Computed values

Calculations on BaNb2O6 [#51] ((001) plane strained biaxially by +1.2%) with DFT-PBEsol (remark: doubtful) yield a hole mass (harmonic mean over directions) of 2.226 m_e. With mBEEF, we obtain for CoCu4In [#216] (remark: doubtful: the cells may be in different spin or electronic states, so their differences needn't come from the stated change) a magnetic moment of 0.3 μB per atom. With rVV10, we obtain for MgMoO4 [#15] a lowest optical phonon at the zone centre (negative if imaginary) of 97.60 cm⁻¹. With DFT-PBEsol, we obtain for ScAgS2 [P3m1] a formation energy of -1.3 eV per atom. With HSE06+D3, we obtain for C10H6S2 [#2] (at 1.5 gigapascals) a volume of 10 Å³ per atom. As measured, C10H6S2 (P-1) at ambient pressure has a volume of 11.80 Å³/atom (298 K, diffraction). Calculations on AgZnSbO4 [#82] (constrained to the AgZnAsO4 lattice) with DFT-HSE06 yield a computed band gap of 1.8 eV. With DFT-r2SCAN, we obtain for FeMoCo16 [C2/m] a formation energy of 0.0 eV per atom. Calculations on a 2D sheet of ZrSnS2Se2 with r2SCAN+rVV10 yield a computed smallest direct gap of 0.748 eV. Calculations on Sr3CdO4 [#221] with DFT-PBEsol yield a computed band gap of 0.6 eV. With r2SCAN+rVV10, we obtain for TiVPt2Se8 [#10] (constrained to the ZrVPt2Se8 lattice) a density of states within about 0.4 eV of the Fermi level of 0.381 states/eV per atom, a spin polarisation near the Fermi level of 35.01 % and a largest spin moment on one atom of 1.545 μB. Calculations on Zr2Al3 [#43] ((001) plane strained biaxially by -2%) with DFT-r2SCAN yield a computed band gap of 0.0 eV. Calculations on Hf2Pd3Au4 [#12] with HISS+SOC yield a density of states within about 0.2 eV of the Fermi level of 0.229 states/eV per atom. Calculations on Pb3Sn2SeTe4 [#44] with PET-MAD-S 1.6 (machine-learned potential) yield a volume of 33 Å³ per atom. With HSE06+D3, we obtain for C2HCl5 [#62] (at 2 gigapascals) a computed band gap of 6.2 eV. Calculations on C14H18Ag2Cl4N2 [#12] ((001) plane strained biaxially by +1.5%) with HSE06+D3 yield a longest distance from N to its first shell of neighbours of 1.347 Å and a strain normal to the (001) plane of -0.729 %. Calculations on CoNiV2Sb4 [#164] ((0001) plane strained biaxially by +0.75%) with DFT-r2SCAN (remark: doubtful: the average over energy may be far from the value at the Fermi level itself, and can even change the other way) yield a density of states within about 0.2 eV of the Fermi level of 0.751 states/eV per atom. Calculations on ReFe2Al [#216] with LDA (VWN) yield a density of states within about 0.2 eV of the Fermi level of 1.044 states/eV per atom, a mean Fermi velocity of 2.013 10⁵ m/s, a spin polarisation near the Fermi level of -6.77 % and a largest spin moment on one atom of 1.859 μB. With HSE06+D3(BJ), we obtain for Sb2O3 [#11] (at 6 gigapascals) a computed smallest direct gap of 3.264 eV. Measurements on Sb2O3 (Pccn) find an optical gap of 3.32 eV (taking the transition as direct, at an unstated temperature, by diffuse reflectance, on a powder). With PET-MAD-S 1.6 (machine-learned potential), we obtain for Y4Ga5Ge [#12] a bulk modulus of 67 GPa. With DFT-r2SCAN, we obtain for NaSbO3 [#63] (uniaxial strain ∥ [010]: -2%) a longest distance from Sb to its first shell of neighbours of 1.985 Å and a mean transverse strain of 0.403 %. Calculations on KNaPuCl6 [#8] ((001) plane strained biaxially by +3%) with BEEF-vdW yield a magnetic moment of 0.4 μB per atom. Calculations on InGa2P2Sb [#44] (biaxially strained by +1.5% in the (010) plane, cell otherwise fixed) with DFT-r2SCAN yield a mean distance to the nearest neighbour of 2.463 Å, a shortest distance from Sb to its first shell of neighbours of 2.656 Å and a longest distance from Sb to its first shell of neighbours of 2.777 Å. Calculations on Li2AuSb [#216] (uniaxial strain ∥ [110]: +0.75%) with DFT-PBEsol yield a volume of 17 Å³ per atom. Experimentally, unstrained Li2AuSb (F-43m) has a volume of 16.71 Å³/atom (diffraction). With DFT-r2SCAN, we obtain for PuSi [#62] a density of states within about 0.2 eV of the Fermi level of 0.669 states/eV per atom, a spin polarisation near the Fermi level of 52.63 % and a largest spin moment on one atom of 5.364 μB. With DFT-PBEsol, we obtain for InGa5BP7 [#160] (remark: doubtful: the gap is so narrow that the bands may be crossed or inverted) a computed band gap of 0.0 eV. With DFT-HSE06, we obtain for FrKNaAs [P-3m1] a density of 3.584 g/cm³, a mean distance to the nearest neighbour of 3.342 Å, a lattice constant a of 5.297 Å and a mean distance from the As site to its 10 nearest neighbours of 3.458 Å. With DFT (LDA), we obtain for MnAsS4 [#12] (parallel spins) a largest spin moment on one atom of 2.159 μB. Calculations on SiC [#156] with DFT (LDA) yield a hole mass (harmonic mean over directions) of 0.584 m_e. When SiC (alpha, wurtzite, P63mc) is measured, the hole mass is 1 m_e (300 K). Calculations on Hg4AgAl3 [P4/mmm] with r2SCAN+SOC yield a formation energy of 0.2 eV per atom. With HSE06@PBE, we obtain for MgZnO2 [#166] a computed band gap of 4.5 eV. As measured, Mg0.5Zn0.5O (alloy) has a band gap of 4.5 eV (film). Calculations on YB6 [#221] ((110) plane strained biaxially by +1%) with DFT-r2SCAN yield a density of 3.687 g/cm³, a mean distance to the nearest neighbour of 1.827 Å, a shortest distance from B to its first shell of neighbours of 1.630 Å, a longest distance from B to its first shell of neighbours of 1.751 Å and a strain normal to the (110) plane of -0.794 %. In the lab, unstrained YB6 (Pm-3m) shows a density of 3.72 g/cm³ (288 K). Calculations on Hf6CoSe2 [#189] with DFT-HSE06 yield a bulk modulus of 140 GPa.